First-principles data

According to DFT (PBEsol), Ba3CaGe2O8 (P-3m1) has a modulus of rigidity (Hill average) of 43.59 GPa, a VRH-averaged elastic modulus E of 111.1 GPa, a c11 of 134.8 GPa, a c12 of 49.13 GPa and a c13 of 45.03 GPa. At the MACE-MPA-0 (machine-learned potential) level, Ni6PdIr2Fe3 (Pmm2) shows a modulus of rigidity (Hill average) of 103.5 GPa, a VRH-averaged elastic modulus E of 267.3 GPa, a ν_VRH of 0.292, a polycrystalline longitudinal sound velocity of 5.559 km/s, a shear sound speed (polycrystalline) of 3.014 km/s and an elastic Debye temperature θ_D of 434.0 K. According to rVV10, C12H10Cl2CdN2O4 (P-1) has a modulus of rigidity (Hill average) of 7.07 GPa, a VRH-averaged elastic modulus E of 18.95 GPa and a ν_VRH of 0.340. At the PET-OMat-S (machine-learned potential) level, GaAsS4 (I-4) (on the lattice of InAsS4) shows a modulus of rigidity (Hill average) of 10.20 GPa, a VRH-averaged elastic modulus E of 23.64 GPa, a c11 of 24.96 GPa, a c12 of -3.67 GPa, a c13 of 10.57 GPa and a c33 of 26.82 GPa. At the PET-OMat-S (machine-learned potential) level, ZnMnMg (P4/nmm) (remark: doubtful: it relaxed to a cell whose proportions differ from the given one's by over 8%) shows a modulus of rigidity (Hill average) of 29.99 GPa, a VRH-averaged elastic modulus E of 76.62 GPa, a c11 of 84.39 GPa, a c12 of 35.55 GPa, a c13 of 51.54 GPa and a c33 of 70.84 GPa. At the MACE-MPA-0 (machine-learned potential) level, GaCoGe (Pnma) shows a modulus of rigidity (Hill average) of 55.73 GPa, a VRH-averaged elastic modulus E of 144.0 GPa, a ν_VRH of 0.292, a polycrystalline longitudinal sound velocity of 5.019 km/s, a shear sound speed (polycrystalline) of 2.719 km/s and an elastic Debye temperature θ_D of 368.1 K. Experiment gives NbSi2 (P6422) a shear modulus of 153.2 GPa (single crystal, resonant ultrasound spectroscopy), a Young's modulus of 362 GPa, a C11 of 380.2 GPa (single crystal, resonant ultrasound spectroscopy), a C12 of 75.9 GPa (single crystal, resonant ultrasound spectroscopy), a C13 of 88.3 GPa (single crystal, resonant ultrasound spectroscopy) and a C33 of 468 GPa (single crystal, resonant ultrasound spectroscopy). At the PET-OMat-S (machine-learned potential) level, C40 NbSi2 shows a modulus of rigidity (Hill average) of 122.8 GPa, a VRH-averaged elastic modulus E of 297.3 GPa, a c11 of 321.4 GPa, a c12 of 72.83 GPa, a c13 of 93.18 GPa and a c33 of 387.9 GPa. When MgO (Fm-3m) is measured, the shear modulus is 130.8 GPa (periclase, single crystal, 298 K, Hill average from single-crystal moduli), the Young's modulus is 310 GPa (ceramic, 298 K), the C11 is 286 GPa (single crystal, 298 K, adiabatic), the C12 is 95 GPa (periclase, single crystal) and the C44 is 148 GPa (periclase, single crystal, 298 K). According to optPBE-vdW, MgO (Fm-3m) has a modulus of rigidity (Hill average) of 124.5 GPa, a VRH-averaged elastic modulus E of 294.6 GPa, a c11 of 285.4 GPa, a c12 of 89.66 GPa and a c44 of 146.3 GPa.